Computed values

Li2PbCl4 in C2/m / rev-vdW-DF2 / orientationally averaged effective hole mass (harmonic average): 1.152 m_e
K2Cd2F4BrCl in I4mm / r2SCAN meta-GGA / volume per atom: 21.9 A^3/atom
TiZrS4 in Cm / HSE06+D3(BJ) / calculated bandgap energy: 1.00 eV
magnesium hexafluorotitanate in C2/m / r2SCAN meta-GGA / static relative permittivity: 6.0
Ni2Sn in Fd-3m / PBEsol+DMFT / largest persistent d-electron local moment in the paramagnet: 0.116 Bohr magnetons / largest instantaneous d-shell magnetic moment: 1.007 Bohr magnetons / quasiparticle mass renormalisation: 1.605
Ca4S3Se in P4/mmm, at a pressure of 0.5 GPa / optB88-vdW / volume per atom: 23.7 A^3/atom
Pb2MgSnTe4 in R3m, -1% biaxial strain in the (11-20) plane / DFT (PBEsol) (remark: without LO-TO splitting) / ω_max(Γ): 203 cm^-1
Zr2Cu2Ag2InAl in P-4m2 / MACE-MPA-0 (machine-learned potential) / incompressibility: 123 GPa
ferroelectric sodium nitrite / DFT (PBEsol) / volume per atom: 13.4 A^3/atom; vs experiment: volume 13.83 Å³/atom (diffraction)
ZrAuZn4 in P6/mmm / HSE06 hybrid DFT / heat of formation: -0.28 eV/atom
Ba2CuO2F2 in I4/mmm / SevenNet-l3i5 (machine-learned potential) / incompressibility: 76 GPa
Ti4Al in I4/m, on the lattice of Zr4Al / r2SCAN meta-GGA / net spin moment: 0.43 μB per atom